Simulation summary

Task: estimate the r2SCAN result for BaMgAsH (P63mc).
Answer: cell volume per atom 24 Å³ per atom

Task: estimate the r2SCAN result for Sc₄N₂S₃ (#15).
Answer: cell volume per atom 17 Å³ per atom

Q: What does r²SCAN+U give for Ba₆Mo₂Tc₃O₁₈ (#166)?
A: The cell volume per atom is 14 Å³ per atom.

Q: What does r2SCAN give for Mn₂VSe₃ (#193)?
A: The cell volume per atom is 19 Å³ per atom.

Q: What does r²SCAN+U give for Cr2O3(AsO4) (P21)?
A: The cell volume per atom is 15 Å³ per atom.

Q: What does r²SCAN+rVV10 give for Tl₂HgBr₄ (#227)?
A: The cell volume per atom is 37 Å³ per atom.

Task: estimate the PBE result for CsNbCl₆ (#182).
Answer: cell volume per atom 48 Å³ per atom

Task: estimate the r2SCAN result for Fe₃CoAs₂ (#115).
Answer: cell volume per atom 14 Å³ per atom

Task: estimate the rev-vdW-DF2 result for SmHoIn₂O₆ (#38).
Answer: cell volume per atom 13 Å³ per atom

Task: estimate the r²SCAN+rVV10 result for LaTiSbO (#129) (non-spin-polarized).
Answer: cell volume per atom 21 Å³ per atom

Q: What does r²SCAN+rVV10 give for Ti₂Os (#139)?
A: The cell volume per atom is 15 Å³ per atom.

Q: What does HSE06 give for Li7N2F (C2)?
A: The cell volume per atom is 11 Å³ per atom.

Q: What does r²SCAN+U give for K₂Sr₂Co₂O₇ (#162)?
A: The cell volume per atom is 16 Å³ per atom.

Q: What does r2SCAN give for MgFeP (#189)?
A: The cell volume per atom is 14 Å³ per atom.

Task: estimate the PBE result for wurtzite-derived Zn₃MoN₄.
Answer: cell volume per atom 12 Å³ per atom
When it is measured, the volume is 12.33 Å³/atom (295 K, diffraction).

Task: estimate the r2SCAN result for ScCo₄Pd (#216).
Answer: cell volume per atom 13 Å³ per atom

Q: What does r²SCAN+U give for KMn3O6 (Cmcm)?
A: The cell volume per atom is 14 Å³ per atom.

Q: What does r²SCAN+rVV10 give for LiCuNbBr₇ (#12)?
A: The cell volume per atom is 27 Å³ per atom.

Q: What does r2SCAN give for half-Heusler HfRhSb?
A: The cell volume per atom is 20 Å³ per atom.

Q: What does r2SCAN give for PdZrF₆ (#148)?
A: The cell volume per atom is 15 Å³ per atom.

Task: estimate the r2SCAN result for Ba₄Al₅ (#194).
Answer: cell volume per atom 32 Å³ per atom

Q: What does r2SCAN give for Mo₅Ge₃ (#140)?
A: The cell volume per atom is 15 Å³ per atom.

Q: What does r2SCAN give for ThPb (#38)?
A: The cell volume per atom is 31 Å³ per atom.
Measurements on ThPb (I41/amd) find a volume of 29.15 Å³/atom (diffraction).

Q: What does r2SCAN give for Cs2Pt4Cd3 (Ibam)?
A: The cell volume per atom is 27 Å³ per atom.